TaS2, sheet by DFT-PBEsol → DOS within ~0.2 eV of EF 0.759 states/eV per atom, in-plane ⟨Y2D⟩ 108.0 N/m
NbO2 in I41/amd by WC → DOS within ~0.2 eV of EF 0.258 states/eV per atom
trigonal NiCoFe in P3m1, +3.6% shear strain between [0001] and [1-100] by DFT (r2SCAN) → DOS within ~0.2 eV of EF 0.889 states/eV per atom, average electron speed at the Fermi level 3.283 10⁵ m/s, electron spin polarization in an energy window around EF -69.28 %, largest on-site spin moment 2.894 Bohr magnetons
rhombohedral MoNbN2 in R-3m by DFT-PBEsol → DOS within ~0.2 eV of EF 0.642 states/eV per atom, average electron speed at the Fermi level 5.544 10⁵ m/s
hexagonal ReMoS4 in P-6m2 by DFT-PBEsol → DOS within ~0.2 eV of EF 0.560 states/eV per atom
rock-salt VN by DFT-PBEsol → DOS within ~0.2 eV of EF 0.797 states/eV per atom, average electron speed at the Fermi level 4.510 10⁵ m/s, Hill shear modulus 176.9 GPa, E_Hill 453.2 GPa, C11 694.7 GPa, C12 169.9 GPa; vs experimental value: shear modulus 142 GPa (NaCl type), Young's modulus 357 GPa (NaCl type); VN (cubic, Fm-3m): C11 537 GPa (epitaxial single-crystal film on MgO(001), 2.6 um thick, SAW velocity directional variation), C12 121 GPa (epitaxial single-crystal film on MgO(001), 1.2 um thick, SAW velocity directional variation)
Cr2AlVSe6 in R3, on the lattice of Cr2AlNbSe6 by rSCAN (remark: doubtful) → DOS within ~0.2 eV of EF 0.052 states/eV per atom, electron spin polarization in an energy window around EF 86.12 %
BaPd2PAs in P4mm by WC → DOS within ~0.2 eV of EF 0.392 states/eV per atom
TiCu in P3m1, on the lattice of AlCu by DFT (r2SCAN) → DOS within ~0.2 eV of EF 0.889 states/eV per atom
rhombohedral Co4Rh in R-3m by DFT-PBE → DOS within ~0.2 eV of EF 1.214 states/eV per atom, electron spin polarization in an energy window around EF -47.14 %, largest on-site spin moment 1.765 Bohr magnetons
tetragonal NiPdZr2 in P4/mmm by DFT-PBE → DOS within ~0.2 eV of EF 1.192 states/eV per atom, average electron speed at the Fermi level 3.510 10⁵ m/s
TaWSSe3 in P3m1 by PBE+D3(BJ) → DOS within ~0.2 eV of EF 0.443 states/eV per atom
rhombohedral ZrCrCN in R3m, -1.5% biaxial strain in the (0001) plane, other dimensions held by r²SCAN+rVV10 (remark: not the ground state) → DOS within ~0.2 eV of EF 0.281 states/eV per atom, average electron speed at the Fermi level 3.966 10⁵ m/s, electron spin polarization in an energy window around EF 55.77 %, largest on-site spin moment 2.697 Bohr magnetons
orthorhombic WTiO5 in Amm2, +2.25% shear strain between [100] and [010] by DFT-PBE → DOS within ~0.2 eV of EF 0.088 states/eV per atom
ReWS4, 2D sheet by DFT (LDA) → DOS within ~0.2 eV of EF 0.534 states/eV per atom
Pt4Mn3Al in Im-3m by DFT-PBE (remark: not the ground state) → DOS within ~0.2 eV of EF 0.561 states/eV per atom, electron spin polarization in an energy window around EF -34.36 %, largest on-site spin moment 3.738 Bohr magnetons
tetragonal CuInH2O2 in P-4m2 by DFT-PBE → DOS within ~0.2 eV of EF 0.113 states/eV per atom
Ni2CuSn in F-43m, at 8 GPa by DFT-PBE → DOS within ~0.2 eV of EF 0.540 states/eV per atom, average electron speed at the Fermi level 6.305 10⁵ m/s
tetragonal Cu2Ni2Rh in I4/mmm, on the lattice of CoNi2Cu2 by DFT-PBEsol → DOS within ~0.2 eV of EF 1.316 states/eV per atom, electron spin polarization in an energy window around EF -47.95 %, largest on-site spin moment 0.534 Bohr magnetons
cubic PtReSb in F-43m by DFT (LDA) → DOS within ~0.2 eV of EF 1.770 states/eV per atom, average electron speed at the Fermi level 2.359 10⁵ m/s, electron spin polarization in an energy window around EF -4.62 %, largest on-site spin moment 0.514 Bohr magnetons
monoclinic PtNbS4 in P2/m, at 0.5 GPa by PBE+D3(BJ) → DOS within ~0.2 eV of EF 0.621 states/eV per atom
NiPt in P-6m2, +2.4% uniaxial strain along [0001] by vdW-DF-C09 → DOS within ~0.2 eV of EF 1.816 states/eV per atom, average electron speed at the Fermi level 2.452 10⁵ m/s, electron spin polarization in an energy window around EF -76.25 %, largest on-site spin moment 0.801 Bohr magnetons, uniaxial stress σ (positive in tension) 6.335 GPa; vs experimental value: unstrained Ni0.5Pt0.5 (alloy, Fm-3m): ordered moment 0.28 μB (for Ni, magnetic diffuse neutron scattering)
cubic TaGe in F-43m by DFT-PBEsol → DOS within ~0.2 eV of EF 0.802 states/eV per atom, average electron speed at the Fermi level 3.926 10⁵ m/s
Mg2CdWTe6 in Imm2 by optB88-vdW (remark: doubtful) → DOS within ~0.2 eV of EF 0.190 states/eV per atom
rhombohedral MoV3O6 in R3 by DFT-PBE (remark: doubtful) → DOS within ~0.2 eV of EF 0.374 states/eV per atom, electron spin polarization in an energy window around EF 68.57 %, largest on-site spin moment 1.299 Bohr magnetons
WSnSi in Cmcm, on the lattice of WGeSi by DFT-PBEsol (remark: doubtful) → DOS within ~0.2 eV of EF 0.108 states/eV per atom
hexagonal Cr3C2N in P-62m, -0.8% biaxial strain in the (0001) plane by LDA (VWN) (remark: doubtful) → DOS within ~0.2 eV of EF 0.403 states/eV per atom
Zn4As2Se in P-6m2 by revTPSS → DOS within ~0.2 eV of EF 0.058 states/eV per atom
NbTe2, sheet by AM05 → DOS within ~0.2 eV of EF 1.074 states/eV per atom
AgCuPdSn in Pm, +2.4% biaxial strain in the (100) plane by DFT-PBEsol → DOS within ~0.2 eV of EF 0.365 states/eV per atom, strain energy per atom 7.636 meV atom⁻¹, mean in-plane stress (negative in compression) 3.153 GPa
MnFe2Ni3 in Pmmm, +1.5% biaxial strain in the (100) plane by DFT-PBEsol → DOS within ~0.2 eV of EF 1.063 states/eV per atom, electron spin polarization in an energy window around EF 25.56 %, largest on-site spin moment 2.462 Bohr magnetons, strain energy per atom 6.118 meV atom⁻¹, mean in-plane stress (negative in compression) 5.843 GPa
hexagonal AgCo in P-6m2 by optB86b-vdW → DOS within ~0.2 eV of EF 1.125 states/eV per atom, average electron speed at the Fermi level 3.035 10⁵ m/s, electron spin polarization in an energy window around EF -73.30 %, largest on-site spin moment 1.754 Bohr magnetons